compound  space group  system  method  remark  result  measured
BrCs2PRb2  R-3m  -  DFT-LDA  -  Hill-averaged shear modulus G_H 4.56 GPa; polycrystalline Young's modulus (Hill) 12.05 GPa; elastic constant C11 21.98 GPa; elastic constant C12 11.14 GPa; elastic constant C13 8.35 GPa; elastic constant C33 10.74 GPa  -
akimotoite (magnesium metasilicate)  R-3  -  rigid-ion Morse (force field)  -  elastic constant C44 64.19 GPa; Hill-averaged Poisson ratio 0.322; longitudinal sound velocity v_l (polycrystalline) 9.002 km s⁻¹; speed of sound (shear waves, polycrystal) 4.617 km s⁻¹; Debye temperature from elastic constants 733.3 K  C44 106 GPa (ilmenite, single crystal), Poisson's ratio 0.24 (akimotoite), longitudinal speed of sound 10.1 km/s (akimotoite), transverse speed of sound 5.84 km/s (Brillouin scattering), Debye temperature 943 K (ilmenite, from elastic constants, from room-temperature mean sound velocity)
ordered AgCl0.5I0.5  P3m1  -  LDA (VWN)  -  electron effective mass m* 0.18 m0  -
zinc selenide  -  -  DFT (PBEsol)  -  lattice parameter a 5.630 Å; D_calc 5.373 g cm⁻³; mean distance to the closest neighbouring atom 2.438 Å  a = 5.66 Å (cF8), density 5.26 g/cm³ (300 K)
WMoTe4  -  sheet, +0.75% uniaxial strain in its plane, at right angles to a shortest lattice vector  DFT (PBEsol)  -  in-plane transverse strain -0.137 %  -
ordered Cd0.5Hg0.5Se  P-4m2  -  r2SCANh  -  calculated band gap E_g 0.70 eV  -
ordered Hf0.5Zr0.5Si0.5Ge0.5O4  I-4m2  +3% uniaxial strain along [110]  PET-OMat-S (machine-learned potential)  -  strain energy 4.602 meV/atom; axial stress under uniaxial loading (tensile positive) 4.301 GPa  -
Ag-Cu-Sn compound AgCuSn2  P-3m1  -  DFT (PBE)  -  density of electronic states g(E) within roughly 0.2 eV on either side of the Fermi level 0.345 states/eV per atom; ⟨v_F⟩ 10.57 10⁵ m/s  -
ordered NiS0.5Se0.5  R-3m  -  MACE-MPA-0 (machine-learned potential)  -  mean atomic volume 14.3 A^3/atom  -
corundum-type Ti2O3  R-3c  -  DFT (PBE)  -  mean atomic volume 10.5 A^3/atom  volume 10.44 Å³/atom (diffraction)
Ba2SnTiO6 (barium tin titanium oxide)  Fm-3m  +2% biaxial strain in the (001) plane  DFT (PBE)  -  strain energy 8.929 meV/atom; direction-averaged in-plane stress σ_ip (positive for tension) 5.233 GPa  -
AlBP2  C2/m  at 8 GPa  rev-vdW-DF2  -  lattice parameter a 10.61 Å; b 3.196 Å; unit cell dimension c 7.069 Å; D_calc 3.035 g cm⁻³; mean distance to the closest neighbouring atom 1.966 Å; shortest B nearest-neighbour distance 1.900 Å  -
CGe2Si  P-4m2  -  DFT (PBEsol)  -  mean atomic volume 16.4 A^3/atom  -
PbS2Sb  P63/mmc  -  DFT-LDA  -  D_calc 6.385 g cm⁻³; mean distance to the closest neighbouring atom 2.721 Å; lattice parameter a 3.628 Å; unit cell dimension c 17.94 Å; avg. NN distance at the Sb site (6 neighbors) 2.702 Å  -
TaNbSb2O10  Pm  +2.4% biaxial strain in the (001) plane, other dimensions held  DFT (PBEsol)  doubtful: the gap is so narrow that the bands may be inverted  hole effective mass m_h* harmonically averaged over directions 2.405 m0  -
chromium(II) chloride  Pnn2  -  PBE0  -  maximum atom-resolved spin moment 3.698 Bohr magnetons  CrCl2 (distorted rutile, Pnnm): ordered moment 3.86 μB (for Cr)
LiMnVO5 (lithium manganese vanadium oxide)  Pmn21  -  PBE+U  -  mean atomic volume 12.2 A^3/atom  -
Ba2InSbSe5  Cmc21  -  DFT-LDA  -  lattice parameter a 4.258 Å; b 18.75 Å; unit cell dimension c 12.88 Å; D_calc 5.852 g cm⁻³; mean distance to the closest neighbouring atom 2.761 Å; shortest Ba nearest-neighbour distance 3.208 Å  a = 4.305, b = 18.968, c = 13.034 Å (153 K, diffraction, on the paper's own axes); Ba2InSbSe5 (orthorhombic): density 5.65 g/cm³ (153 K, calculated from X-ray cell)
normal spinel magnesium orthostannate  -  -  DFT (PBE)  -  lowest q = 0 optical phonon frequency ν_opt (minus sign if imaginary) 143.0 cm⁻¹  -
Ba3Ti2SnO9 (barium titanium tin oxide)  Cmmm  -  MACE-MPA-0 (machine-learned potential)  -  lowest q = 0 optical phonon frequency ν_opt (minus sign if imaginary) -267.4 cm⁻¹  -
CdZnTe2  P3m1  -  DFT (PBEsol)  -  compression modulus 45 GPa  -
anti-NiAs-type niobium nitride  -  -  DFT (PBE)  -  density of electronic states g(E) within roughly 0.2 eV on either side of the Fermi level 0.202 states/eV per atom; ⟨v_F⟩ 4.504 10⁵ m/s  -
wurtzite beryllium selenide  -  -  GW (G₀W₀@PBE)  -  calculated minimum direct band gap 5.250 eV  BeSe (zincblende, F-43m): smallest direct gap 5.5 eV (direct gap at zone centre)
K5CuSe3 (potassium copper selenide)  P-62m  -  DFT (PBEsol)  -  calculated minimum direct band gap 0.649 eV  -
Ir-Cu compound IrCu  R-3m  -  PW91  -  density of electronic states g(E) within roughly 0.2 eV on either side of the Fermi level 1.103 states/eV per atom; ⟨v_F⟩ 3.871 10⁵ m/s  -
double perovskite barium magnesium tungstate  -  -0.8% biaxial strain in the (001) plane  HSE06@PBE  -  calculated band gap E_g 4.64 eV  -
K2CuAs  Cmcm  at 3 GPa  DFT (PBEsol)  doubtful  hole effective mass m_h* harmonically averaged over directions 2.430 m0  -
bismuth oxyselenide  I4/mmm  -  HSE06@PBE  -  calculated band gap E_g 1.20 eV  -
RhPtAl2  P4/mmm  -2.25% biaxial strain in the (001) plane  DFT (PBE)  without LO-TO splitting  maximum zone-center phonon frequency (no LO-TO splitting) 363 cm⁻¹  -
V8N5 (vanadium nitride)  Cmmm  -  DFT (PBE)  -  calculated band gap E_g 0.00 eV  -
BaMgO8P2Rb2  P-3m1  -  DFT (PBEsol)  -  electron effective mass m* 0.42 m0  -
Pb-Ga compound PbGa  R-3m  -  DFT (PBE)  -  density of electronic states g(E) within roughly 0.2 eV on either side of the Fermi level 0.462 states/eV per atom; ⟨v_F⟩ 12.07 10⁵ m/s  -